## Pt₅Pd₄Co₄ (space group I4/m)
PET-OMat-S (machine-learned potential) results
bulk modulus: 179 GPa

## Co5Cu3 (space group R-3m), +2.25% biaxial strain in the (0001) plane
r2SCAN results
net magnetic moment: 1.1 μB/atom

## silver thiophosphate (space group Pmn2₁)
rSCAN results
calculated band gap: 1.5 eV
experiment: optical gap = 2.43 eV (at room temperature, by diffuse reflectance)

## Zr₅HfC₆ (space group P6/mmm)
TM results
density of states within about 0.4 eV of the Fermi level: 0.398 states/eV per atom

## MgSc2Rh (space group P4/mmm)
HSE06 results
remark: doubtful
density of states within about 0.2 eV of the Fermi level: 0.525 states/eV per atom
mean Fermi velocity: 3.822 10⁵ m/s

## HgTlAsSe (space group R3m)
PBEsol results
density of states within about 0.2 eV of the Fermi level: 0.049 states/eV per atom

## Al₃Ga₃Sb₂PAs₃ (space group Cm), uniaxially strained by -1.5% along [100]
r2SCAN results
hole mass (harmonic mean over directions): 0.188 m_e
energy relative to the unstrained cell: 1.994 meV/atom
uniaxial stress, positive in tension: -1.706 GPa

## Co21B6Sn2 (space group Fm-3m)
PBEsol results
formation energy: -0.2 eV/atom

## Ru₂Bi₃ScO₉ (space group C2/m)
HSE06 results
density of states within about 0.4 eV of the Fermi level: 0.067 states/eV per atom
spin polarisation near the Fermi level: -64.01 %
largest spin moment on one atom: 0.708 μB

## Hf2AlSi2 (space group Immm)
r2SCAN results
volume: 17 Å³/atom

## potassium hexafluoropalladate(IV) (space group Fm3̄m)
PET-MAD-S 1.6 (machine-learned potential) results
bulk modulus: 24 GPa

## BaAg2GeSe3S (space group Cm), +0.75% biaxial strain in the (010) plane
PET-MAD-S 1.6 (machine-learned potential) results
volume: 26 Å³/atom